DFT results

As substituting for Te in W2Se3Te (P2/m) (1 in 4) was studied in DSH (remark: doubtful), where its calculated maximum gap around the Fermi energy equals 0.842 eV, its net spin magnetisation per cell equals 0.250 μB and its largest single-site spin moment (m_max) equals 0.055 μB. Within PBEsol+SOC, the neutral hafnium vacancy (V_Hf) (site 1 of 2) in Pb3Hf2SnO9 (P3m1, #156) (simulation box of 30 atoms) (remark: doubtful: the moment doesn't fit the electron count, so bands are partly filled on this k-mesh) is found to have a calculated maximum gap around the Fermi energy of 1.756 eV and a calculated E_LUMO − E_HOMO of 0.000 eV. Silicon incorporated on the antimony sublattice (Si_Sb) (site 1 of 3) in In2Ga3AlSb6 (P-4m2, #115) (1 out of 12) was studied in r2SCAN+SOC, where its calculated maximum gap around the Fermi energy equals 0.210 eV and its calculated E_LUMO − E_HOMO equals 0.000 eV. BiTaO4 (P-1) was studied in r2SCANh, where its calculated maximum gap around the Fermi energy equals 4.152 eV and its calculated E_LUMO − E_HOMO equals 4.152 eV. Experimentally, it has a band gap of 2.77 eV (powder, UV-visible diffuse reflectance). Within DFT-HSE06, iodine incorporated on the selenium sublattice (I_Se) in germanium(IV) selenide (GeSe2) (I-42d, #122) (1 out of 32) is found to have a calculated maximum gap around the Fermi energy of 1.417 eV, a calculated E_LUMO − E_HOMO of 0.707 eV, a net spin magnetisation per cell of 1 μB and a largest single-site spin moment (m_max) of 0.116 μB. As measured, undoped GeSe2 (amorphous, glass) has an optical gap of 2.24 eV (approximate). Fe substituting for Ge (6-fold site) in CaGe2O5 (Pbam) (1 in 8) was studied in TPSSh (remark: doubtful: the result may owe much to the strain of another method's geometry), where its calculated maximum gap around the Fermi energy equals 2.391 eV and its calculated E_LUMO − E_HOMO equals 2.391 eV. Within rSCAN, In2Ti2O7 (C2/m, #12) is found to have a calculated maximum gap around the Fermi energy of 3.753 eV and a calculated E_LUMO − E_HOMO of 3.753 eV. Within DFT-HSE06, SnGe3Si2N8 (C2/m) is found to have a calculated maximum gap around the Fermi energy of 3.034 eV and a calculated E_LUMO − E_HOMO of 3.034 eV. Within MVS, TeS (P2_12_12_1, #19) is found to have a calculated maximum gap around the Fermi energy of 1.383 eV and a calculated E_LUMO − E_HOMO of 1.383 eV. Li2MnSiO4 (Pmn21) was studied in RS-DDH, where its calculated maximum gap around the Fermi energy equals 5.625 eV, its calculated E_LUMO − E_HOMO equals 5.625 eV and its largest single-site spin moment (m_max) equals 4.293 μB. Within DFT-PBEsol, Rb at the K position in hexagonal K₂HfH₆ (P6̄2m) (with 8.33% rubidium) is found to have a calculated maximum gap around the Fermi energy of 3.672 eV and a calculated E_LUMO − E_HOMO of 3.672 eV. Within DFT-PBEsol, CdHg3Zn4S8 (P3m1, #156) is found to have a calculated maximum gap around the Fermi energy of 0.295 eV and a calculated E_LUMO − E_HOMO of 0.295 eV. Within r2SCANh, RbGeFBr2 (P2_1/m, #11) is found to have a calculated maximum gap around the Fermi energy of 4.560 eV and a calculated E_LUMO − E_HOMO of 4.560 eV. Within N12-SX, LiBeAs (P6_3mc, #186) is found to have a calculated maximum gap around the Fermi energy of 1.879 eV and a calculated E_LUMO − E_HOMO of 1.879 eV. Yttrium incorporated on the hafnium sublattice (Y_Hf) in hafnium triselenide (HfSe3) (P2_1/m, #11) (1 out of 8) was studied in r2SCAN+D3(BJ), where its calculated maximum gap around the Fermi energy equals 0.546 eV and its calculated E_LUMO − E_HOMO equals 0.000 eV. Experimentally, undoped HfSe3 (P21/m) has a band gap of 1.02 eV. Within DFT-HSE06, indium incorporated on the magnesium sublattice (In_Mg) in pseudobrookite-type magnesium dititanate (1 out of 6) (remark: doubtful: a hybrid seldom loses a moment, so this one has probably kept a false state from its start) is found to have a calculated maximum gap around the Fermi energy of 4.419 eV, a calculated E_LUMO − E_HOMO of 0.000 eV, a net spin magnetisation per cell of 0.000 μB and a largest single-site spin moment (m_max) of 0.000 μB. Experimentally, undoped MgTi2O5 (pseudobrookite, Cmcm) has a band gap of 3.4 eV. Hafnium incorporated on the tin sublattice (Hf_Sn) in stannite-type copper zinc tin sulphide (with 20% hafnium) was studied in revPBE0, where its calculated maximum gap around the Fermi energy equals 2.250 eV and its calculated E_LUMO − E_HOMO equals 2.250 eV. Within DFT-HSE06, aluminum incorporated on the tungsten sublattice (Al_W) (site 2 of 2) in gamma-tungstia (1 out of 8) (remark: doubtful: the cell isn't fully relaxed) is found to have a calculated maximum gap around the Fermi energy of 2.563 eV, a calculated E_LUMO − E_HOMO of 2.563 eV, a net spin magnetisation per cell of 3 μB and a largest single-site spin moment (m_max) of 0.855 μB. In experiments on undoped WO3 (P21/c), the band gap is 2.6 eV. Within GW (G₀W₀@r2SCAN), arsenic incorporated on the sulfur sublattice (As_S) (site 1 of 2) in GaSH (P1, #1) (1 out of 8) is found to have a calculated maximum gap around the Fermi energy of 1.789 eV and a calculated E_LUMO − E_HOMO of 0.889 eV. Within HISS, gallium incorporated on the iron sublattice (Ga_Fe) in YFe2O4 (P2/m, #10) (1 out of 8) (remark: doubtful: the cells may differ in a second way, such as a distortion that only some of them made, so their differences needn't come from the stated change) is found to have a calculated maximum gap around the Fermi energy of 2.600 eV, a calculated E_LUMO − E_HOMO of 2.600 eV and a largest single-site spin moment (m_max) of 4.117 μB. NaC2O2 (P2_1/c, #14) was studied in DFT-HSE06, where its calculated maximum gap around the Fermi energy equals 4.079 eV and its calculated E_LUMO − E_HOMO equals 4.079 eV. The neutral antimony vacancy (V_Sb) (site 1 of 6) in BiInSb6Te12 (P1, #1) (simulation box of 40 atoms) was studied in HSE06+D3(BJ), where its calculated maximum gap around the Fermi energy equals 0.320 eV and its calculated E_LUMO − E_HOMO equals 0.000 eV. Within DFT-PBEsol, scandium incorporated on the strontium sublattice (Sc_Sr) in antiferrodistortive strontium titanium trioxide (1 out of 8) is found to have a calculated maximum gap around the Fermi energy of 2.324 eV and a calculated E_LUMO − E_HOMO of 0.000 eV. When SrTiO3 (perovskite, I4/mcm) is measured, the band gap is 3.25 eV (single crystal, 8 K, time-gated photoluminescence). Within DFT-r2SCAN, iodine incorporated on the sulfur sublattice (I_S) in zinc-blende cadmium monosulfide (with 12.5% iodine) is found to have a calculated maximum gap around the Fermi energy of 1.355 eV and a calculated E_LUMO − E_HOMO of 0.000 eV. Measurements on undoped CdS (sphalerite, F-43m) find a band gap of 2.42 eV (298 K). Within r2SCANh, a neutral oxygen interstitial (O_i) in IrIn2BiO8 (Cmmm, #65) (simulation box of 24 atoms) (remark: not the ground state; doubtful) is found to have a calculated maximum gap around the Fermi energy of 1.200 eV. Within DFT-HSE06, Se substituting for Cl (1-fold site) in Rb2PdHg2Cl8 (C2/m) (1 in 16) is found to have a calculated maximum gap around the Fermi energy of 1.840 eV, a calculated E_LUMO − E_HOMO of 1.840 eV, a net spin magnetisation per cell of 1 μB and a largest single-site spin moment (m_max) of 0.401 μB. A neutral sodium-on-indium antisite (Na_In) (site 1 of 2) in NaIn2BiI6 (R3, #146) (simulation box of 30 atoms) was studied in DFT-PBEsol, where its calculated maximum gap around the Fermi energy equals 1.709 eV and its calculated E_LUMO − E_HOMO equals 1.709 eV. Copper incorporated on the cadmium sublattice (Cu_Cd) in Cs2CdS2 (Ibam, #72) (1 out of 6) was studied in DFT-HSE06, where its calculated maximum gap around the Fermi energy equals 1.515 eV, its calculated E_LUMO − E_HOMO equals 1.515 eV, its net spin magnetisation per cell equals 1 μB and its largest single-site spin moment (m_max) equals 0.513 μB. Within DFT-HSE06, H6PNO4 (I-42d, #122) is found to have a calculated maximum gap around the Fermi energy of 7.508 eV and a calculated E_LUMO − E_HOMO of 7.508 eV. When it is measured, the optical gap is 6.8 eV (approximate one-photon absorption edge). A neutral phosphorus-on-gallium antisite (P_Ga) (site 1 of 4) in Ga8NP7 (R3, #146) (simulation box of 32 atoms) was studied in DFT-HSE06, where its calculated maximum gap around the Fermi energy equals 0.874 eV and its calculated E_LUMO − E_HOMO equals 0.874 eV. Within DFT-HSE06, rhenium incorporated on the nickel sublattice (Re_Ni) in 2H-barium nickel trioxide (1 out of 6) is found to have a calculated maximum gap around the Fermi energy of 1.749 eV, a calculated E_LUMO − E_HOMO of 0.000 eV, a net spin magnetisation per cell of 3 μB and a largest single-site spin moment (m_max) of 1.385 μB. In3GaAs3Sb (Amm2, #38) was studied in TPSSh, where its calculated maximum gap around the Fermi energy equals 0.227 eV and its calculated E_LUMO − E_HOMO equals 0.227 eV.